DFT results

Q: What does DFT (r2SCAN) give for LiSr2F4 (space group P-3m1)?
A: The formation enthalpy is -3.60 eV/atom.

Q: What does r2SCAN+U give for FeSbO₄ (space group #18)?
A: The formation enthalpy is -1.69 eV/atom.

Q: What does DFT (PBE) give for La₃Mg intermetallic (space group #225)?
A: The density is 5.36 g/cc, the cohesive energy is 3.50 eV/atom and the DOS at EF is 1.79 per eV per atom.

Task: estimate the PBEsol+DMFT at 600 K, paramagnetic result for Rb₂NiPdF₆ (rubidium nickel palladium fluoride) (space group #123) (double counting: following, kelvin: 600).
Answer: paramagnetic DMFT band gap 3.7 eV, maximum single-axis long-lived local moment of the paramagnetic phase from DMFT 1.9 μB and highest DMFT-calculated instantaneous local moment along the quantization axis 1.95 μB

Q: What does rev-vdW-DF2 give for PdRhSe₂I₂ (space group #12)?
A: The mean atomic volume is 26.9 Å3/atom.

Q: What does DFT (r2SCAN) give for VO2F (space group Cmcm)?
A: The total magnetic moment per atom is 0.00 μB per atom.

Task: estimate the r2SCANh result for CaCdO2 (space group P63mc).
Answer: mean atomic volume 13.3 Å3/atom

In the lab, KN3 (I4/mcm) shows an electronic permittivity of 2.3.
Q: What does r2SCAN, on the structure from r2SCAN+rVV10 give for KN3 (space group C2/m)?
A: The high-frequency dielectric constant calculated with r2SCAN is 2.51.

Q: What does DFT (r2SCAN) give for KAuO2 (space group I41/a)?
A: The calculated minimum direct energy gap is 1.75 eV.

Q: What does r2SCAN+rVV10 give for Ca₃MnO₄ (calcium manganese oxide) (space group #36)?
A: The bulk modulus is 115 GPa.

Task: estimate the DFT (r2SCAN) result for K₂SrSnI₆ (potassium strontium tin iodide) (space group #146).
Answer: mean atomic volume 47.7 Å3/atom

Q: What does r2SCAN+rVV10 give for ordered Hg₀.₇₅Cd₀.₂₅O (space group #12)?
A: The formation enthalpy is -0.64 eV/atom.

Task: estimate the DFT (r2SCAN) result for Rb₂SrS₄ (rubidium strontium sulfide) (space group #122).
Answer: mean atomic volume 31.5 Å3/atom

Task: estimate the DFT (r2SCAN) result for K₂TcO₄ (potassium technetium oxide) (space group #139).
Answer: total magnetic moment per atom 0.00 μB per atom

Task: estimate the DFT (r2SCAN) result for Zr₂Cu intermetallic (space group #140) (no spin).
Answer: shear modulus 9 GPa and Young's modulus 25 GPa

Task: estimate the r2SCAN+rVV10 result for Ba₂TaO₃N (space group #107).
Answer: mean atomic volume 16.2 Å3/atom

Q: What does hybrid DFT (HSE06) give for K₂NbO₃(OH) (space group #8)?
A: The calculated energy gap is 3.09 eV.

As measured, Cu(OH)F (P21/c) has a volume of 9.87 Å³/atom (diffraction).
Q: What does DFT (r2SCAN) give for Cu(OH)F (space group #4)?
A: The mean atomic volume is 9.1 Å3/atom.

Q: What does DFT (r2SCAN) give for SrHf(BO3)2 (space group R-3)?
A: The mean atomic volume is 12.1 Å3/atom.

Measurements on BN (F-43m) find a shear modulus of 399 GPa (zincblende, single crystal, Brillouin scattering) and a Young's modulus of 862 GPa (cubic, 298 K).
Q: What does DFT (PBE) give for c-BN?
A: The shear modulus is 381 GPa and the Young's modulus is 852 GPa.

Q: What does DFT (r2SCAN) give for Gd₄Pt₃Bi₄ intermetallic (space group #215)?
A: The shear modulus is 39 GPa and the Young's modulus is 101 GPa.

Task: estimate the r2SCAN+U result for La2CoRhO6 (space group C2/m).
Answer: total magnetic moment per atom 0.40 μB per atom

Q: What does DFT (r2SCAN) give for Mn₇Fe₂Sb₈ (manganese iron antimonide) (space group #8)?
A: The mean atomic volume is 20.4 Å3/atom.

Task: estimate the DFT (r2SCAN) result for MgMnO₂(OH)₂ (space group #43).
Answer: formation enthalpy -1.92 eV/atom

Q: What does DFT (r2SCAN) give for hexagonal FeInO₃ (space group #194)?
A: The density is 6.19 g/cc, the energy above the convex hull of competing phases is 13 meV/atom and the cohesive energy is 4.87 eV/atom.

Task: estimate the DFT (r2SCAN) result for Li₄Pd₂PbGe (lithium palladium lead germanide) (space group #122).
Answer: density 7.07 g/cc, energy above the convex hull of competing phases -3 meV/atom, cohesive energy 3.16 eV/atom and DOS at EF 0.32 per eV per atom

Task: estimate the DFT (r2SCAN) result for Th₂Ru₃Ga intermetallic (space group #166).
Answer: density 12.31 g/cc, cohesive energy 6.08 eV/atom and DOS at EF 0.862 per eV per atom

Task: estimate the r2SCAN+U+rVV10 result for K₃Mo₂Cl₉ (potassium molybdenum chloride) (space group #146).
Answer: maximum local moment m_max 2.03 μB, saturation magnetization 0.00 T and energetic preference for ferromagnetism over the lowest-lying alternative ordering -57 meV per magnetic atom

Task: estimate the hybrid DFT (HSE06) result for PbS₂O₆ (space group #148).
Answer: calculated energy gap 5.19 eV

Task: estimate the DFT (PBE) result for double perovskite Ba₂YSbO₆ (space group #225).
Answer: density 6.28 g/cc, energy above the convex hull of competing phases -98 meV/atom and cohesive energy 5.60 eV/atom

Q: What does RPBE give for Cr₂(CN₂)₃ (space group #167) (compare: mixture)?
A: The RPBE equilibrium volume is 11.78 Å3/atom, the ΔEf (RPBE) is 0.021 eV/atom and the largest magnetic moment on any atom in GGA-RPBE is 2.49 μB.

Q: What does DFT (PBE) give for Ni₂Ga₂Sn intermetallic (space group #164)?
A: The total magnetic moment per atom is 0.00 μB per atom.